Calculations on zinc-blende InAs (uniaxial [111] strain of +0.75%) with PET-OMat-S+D3(BJ) (machine-learned potential) yield a volume per atom of 28.7 Å³/atom. In experiments on unstrained InAs (F-43m), the volume is 27.79 Å³/atom (diffraction).

With DFT (PBEsol), we obtain for Ti8CN3 (C222) (+2.4% biaxial strain in the (001) plane) a volume per atom of 12.9 Å³/atom.

With DFT (r2SCAN), we obtain for GeSc2SeTe3 (Imm2) a volume per atom of 28.0 Å³/atom.

Calculations on PbCd2ZnSe4 (P3m1) with PET-OMAD-S (machine-learned potential) yield a volume per atom of 28.7 Å³/atom.

Calculations on wurtzite InP with MACE-MPA-0 (machine-learned potential) yield a volume per atom of 26.7 Å³/atom. Experiment gives InP (F-43m) a volume of 25.03 Å³/atom (diffraction).

Calculations on YLu2ScO6 (R3) (under biaxial strain of -1% in the (11-20) plane) with PET-OMat-S (machine-learned potential) yield a volume per atom of 14.0 Å³/atom.

Calculations on BaTiO3 (Amm2) (under biaxial strain of +0.5% in the (001) plane) with SevenNet-l3i5 (machine-learned potential) yield a volume per atom of 13.7 Å³/atom. Experiment gives unstrained BaTiO3 (Amm2) a volume of 12.87 Å³/atom (diffraction).

With GFN1-xTB (tight binding), we obtain for SnPbSi2Ge4 (I-4) (under biaxial strain of +2% in the (001) plane) a volume per atom of 26.5 Å³/atom.

Calculations on La3Ni2B2N3 (I4/mmm) (under biaxial strain of +2.4% in the (001) plane) with DFT (PBEsol) yield a volume per atom of 14.1 Å³/atom. In the lab, unstrained La3Ni2B2N3 (I4/mmm) shows a volume of 14.38 Å³/atom (diffraction).

Calculations on orthorhombic tridymite (SiO2) (C2221) with DFT (PBE) yield a volume per atom of 15.6 Å³/atom. Experiment gives it a volume of 15.08 Å³/atom (diffraction).

Calculations on SrRu2Mn2O9 (Cmcm) with PBE+U yield a volume per atom of 13.9 Å³/atom.

With MACE-MPA-0 (machine-learned potential), we obtain for Mg5ZnS6 (Cmmm) a volume per atom of 17.6 Å³/atom.

With GFN1-xTB (tight binding), we obtain for 1T-WSe2 (P-3m1) a volume per atom of 18.1 Å³/atom. In experiments on WSe2 (P63/mmc), the volume is 20.15 Å³/atom (diffraction).

Calculations on rock-salt VC (Fm-3m) with DFT (PBEsol) yield a volume per atom of 8.8 Å³/atom. Measurements on VC (Fm-3m) find a volume of 9.14 Å³/atom (diffraction).

With vdW-DF-C09, we obtain for ordered Mg0.5Zn0.5S0.5Se0.5 (P3m1) a volume per atom of 22.6 Å³/atom.

Calculations on W2SSe3 (Pmn21) with r²SCAN+D3(BJ) yield a volume per atom of 19.9 Å³/atom.